First-principles data

| Formula | Space group | Case | measured | Method | Remark | Result |
|---|---|---|---|---|---|---|
| CuBe3 | P63/mmc | - | - | anisotropic Eliashberg theory in PBEsol | - | superconducting transition temperature from anisotropic Eliashberg theory 1.3 K |
| Zn2W3O8 | P63mc | - | - | r²SCAN | - | magnetic moment per atom 0.00 μ_B/atom |
| CsRbCd2F6 | P4/mmm | - | - | r2SCAN+rVV10 | - | frequency of the lowest Γ-point optical mode 60 cm-1; maximum phonon frequency ω_max at Γ (with NAC) 482 cm-1 |
| Ca2HgAs2 | Cmc21 | - | - | HSE06 | - | enthalpy of formation -0.96 eV atom⁻¹ |
| Li2SrF4 | I422 | - | - | r²SCAN | - | magnetic moment per atom 0.00 μ_B/atom |
| UGa3 | Pm-3m | - | - | r2SCAN, from the Fermi surface | - | average plasma frequency 5.16 eV |
| GeCl2 (germanium(II) chloride) | P21/c | - | - | optB86b-vdW | - | enthalpy of formation -0.94 eV atom⁻¹ |
| CaLa3H8 | Pm-3m | - | - | PBEsol | - | intrinsic resistivity at 300 K 25.8 micro-ohm cm |
| LuCo3B2 | P6/mmm | - | volume = 10.77 Å³/atom (diffraction) | r²SCAN | - | mean atomic volume 10.4 A^3/atom |
| Ca2CrSbO6 | P21/c | - | - | r2SCAN+U | - | minimum energy spacing between the highest and second-highest valence bands near the band edge 0.00 eV; hole effective mass in the lightest direction 2.45 m0; hole effective mass in the heaviest direction 2.93 m0; energy separation to the next band at the valence band maximum 0.00 eV; splitting between the spin-up and spin-down conduction band minima 0.49 eV; depth of the highest opposite-spin valence state below the valence band maximum 1.30 eV |
| Na2TiGeO5 | Ima2 | - | Na2TiGeO5 (P4/nmm): volume = 13.74 Å³/atom (diffraction) | r²SCAN | - | mean atomic volume 11.6 A^3/atom |
| cubic perovskite KPaO3 | - | - | - | r2SCAN, of the electrons alone, at long wavelengths | - | n_max − n_min 0.000; refractive index 2.026 |
| RbSbCl3F | P21/m | - | - | r²SCAN | - | theoretical density 2.74 g/cm³; signed distance to the hull of all other phases (positive above) 42 meV per atom; cohesive energy 3.10 eV atom⁻¹ |
| KBi | Pmma | - | - | vdW-DF-cx | - | enthalpy of formation -0.37 eV atom⁻¹ |
| KNbN2 | I-42d | - | - | HSE06 | - | calculated minimum direct energy gap 3.31 eV; theoretical density 3.63 g/cm³; signed distance to the hull of all other phases (positive above) 5 meV per atom |
| Sr2OBr2 | Ibam | - | - | r2SCAN+rVV10 | - | enthalpy of formation -2.70 eV atom⁻¹ |
| Tm3ScTe6 | C2/m | - | - | r²SCAN | - | enthalpy of formation -1.59 eV atom⁻¹ |
| AgLuSe2 | P212121 | - | - | r²SCAN | - | enthalpy of formation -1.35 eV atom⁻¹ |
| Cu5Al | P-62m | species: O2 | - | r²SCAN | - | energy released on O2 uptake 9.94 eV per molecule; O2 uptake by weight in the first reaction step 7.0 % |
| LuNiGeSi2 | Cmmm | - | - | r²SCAN | - | theoretical density 7.45 g/cm³; signed distance to the hull of all other phases (positive above) 28 meV per atom; cohesive energy 5.06 eV atom⁻¹; DOS(EF) 0.22 per eV per atom |
| CsNbO3 | Pbcm | - | - | r²SCAN | - | theoretical density 4.33 g/cm³; signed distance to the hull of all other phases (positive above) 108 meV per atom; cohesive energy 5.75 eV atom⁻¹ |
| HfTiH3 | Pma2 | - | - | r²SCAN | - | ω_max(Γ) without LO-TO splitting 1376 cm-1; min. optical phonon freq. 119 cm-1; vibrational frequency of hydrogen moving in phase with its own copies 1229 cm-1 |
| LiPt2Ga | I4/mmm | - | - | PBEsol | - | electrical resistivity due to phonon scattering at 300 K along the least resistive direction 2.90 micro-ohm cm; resistivity anisotropy ρ_max/ρ_min 1.48; resistivity due to phonon scattering at 77 K, calculated with Ziman's formula 0.68 micro-ohm cm; phonon-limited temperature coefficient of resistivity α (300 K) 0.36 % per K; Drude transport lifetime τtr at T = 300 K 25.6 fs; Drude plasma frequency ωp from PBEsol 7.19 eV |
| BaMg2Ge2O7 | Cmcm | - | - | a learned potential, at 300 K with vibrations, on a structure that the potential relaxed and DFT didn't | - | vibrationally corrected equilibrium volume at 300 K (machine learning interatomic potential) 15.08 A^3/atom |
| Na2O2 (disodium peroxide) | Cmce | - | - | r²SCAN | - | ε_inf 2.32 |
| LiBeSb | F-43m | - | - | r²SCAN | - | enthalpy of formation -0.24 eV atom⁻¹ |
| ReCoSi | P4/nmm | - | - | r²SCAN | - | magnetic moment per atom 0.00 μ_B/atom |
| PaRhGa2 | Cmcm | - | - | r²SCAN | - | calculated band gap 0.00 eV |
| TiO2 (titania) | Pmmn | - | TiO2 (anatase, I41/amd): refractive index = 2.6 (at 589 nm, single listed index); TiO2 (rutile, P42/mnm): size of the birefringence = 0.287 (visible) | r2SCAN, of the electrons alone, at long wavelengths | - | n_max − n_min 0.711; refractive index 2.350 |
| Zr2B | P-3m1 | - | - | PBEsol | - | enthalpy of formation -0.50 eV atom⁻¹ |
| ZnAl2SiP4 | Pc | - | - | r2SCAN, of the electrons alone, at long wavelengths | - | n_max − n_min 0.073; refractive index 2.878 |
| HgCdO2 | C2/m | - | - | r2SCAN+D4 | without LO-TO splitting | ω_max(Γ) 624 cm-1 |